We ran HSEsol on Li2CdI4 (I-42m) and found that its net spin moment is 0.0 μB/atom.

When VIrPt2 (P4/mmm) is calculated with r2SCAN meta-GGA, the G is 149.9 GPa and the modulus of elasticity in tension is 382 GPa.

We ran r2SCAN+U+rVV10 on CsFeO2 (Cc) and found that its mass density is 5.04 g/cm3.

When Ti3MnRh2Si3 (Amm2) is calculated with r2SCAN meta-GGA, the heat of formation is -0.9 eV per atom.

We ran r2SCAN meta-GGA on LiCa4C6N3 (R3m) and found that its average volume per atom is 13 Å3/atom.

In experiments on BaAs2 (Pc), the volume is 28.99 Å³/atom (diffraction). When BaAs2 (Pc) is calculated with r2SCAN+rVV10, the average volume per atom is 29 Å3/atom.

We ran DFT (PBE) on α-ZrSi and found that its G is 93 GPa and its modulus of elasticity in tension is 230 GPa.

We ran spin-polarised G0W0 from r2SCAN (with PBEsol+U's spin-orbit coupling added) on CoMnO3 (R-3) (start: r²SCAN) and found that its r2SCAN+G0W0 band gap with SOC is 0.99 eV, its conduction band edge spin splitting (r2SCAN+G0W0 with SOC) is 0.32 eV and its spin-orbit-corrected offset of the lowest empty d level above E_C in single-shot GW starting from r2SCAN is 0.00 eV.